According to hybrid DFT (HSE06), Sr8Te3Se3 (space group C2/m) has a density of states within about 0.4 eV of the Fermi level of 0.179 states/eV per atom.

At the DFT-PBEsol level, the (110) face of Sr2HgGe (space group Fm-3m, cubic) (10.9 Å slab) shows a surface energy of 0.62 J/m².

When bulk SnO (P4/nmm) is measured, the smallest direct gap is 2.27 eV. At the hybrid DFT (HSE06) level, a sheet of SnO (space group Pca21) (2 layers) shows a theoretical smallest direct gap of 2.954 eV and a hole mass (harmonic mean over directions) of 2.016 m_e.

At the hybrid DFT (HSE06) level, S-site F (6-fold site) in Nb3S4 (space group P63/m, hexagonal) (1 out of 16) shows a density of states within about 0.4 eV of the Fermi level of 0.294 states/eV per atom.

According to hybrid DFT (HSE06), a neutral Si vacancy (next to 3 Hf and 6 Pd) in HfPdSi (space group P31m) (27-atom cell) (remark: doubtful: the average over energy may be far from the value at the Fermi level itself, and can even change the other way) has a density of states within about 0.4 eV of the Fermi level of 0.257 states/eV per atom.

At the hybrid DFT (HSE06) level, WAl5 (space group P6322, hexagonal) shows a density of states within about 0.4 eV of the Fermi level of 0.156 states/eV per atom.

According to HSE03, the (110) face of PdNi4 (space group I4/m, tetragonal) (4.0 Å slab) has a work function of 4.25 eV.

At the DFT (r2SCAN) level, BaSr3Ca2Tc2O12 (space group P-4, tetragonal) shows a formation energy of -2.67 eV per atom.

According to HISS, the (100) face of CuZn2Al (space group Pmmn, orthorhombic) (8.6 Å slab) has a work function of 4.55 eV.

At the DFT (r2SCAN) level, La2YSb2 (space group P4/mbm) shows a volume of 31.9 Å³ per atom.

As measured, MgSiP2 (I-42d) has a band gap of 2.34 eV (chalcopyrite, UV-vis-NIR transmittance). At the TPSSh level, chalcopyrite magnesium silicon phosphide shows a theoretical widest gap near the Fermi level of 1.901 eV and a theoretical gap between filled and empty levels of 1.901 eV.

At the DFT (r2SCAN) level, the (001) face of MgLa3Al (space group Cmcm, orthorhombic) (5.4 Å slab) shows a density of states within about 0.2 eV of the Fermi level of 1.007 states/eV per atom.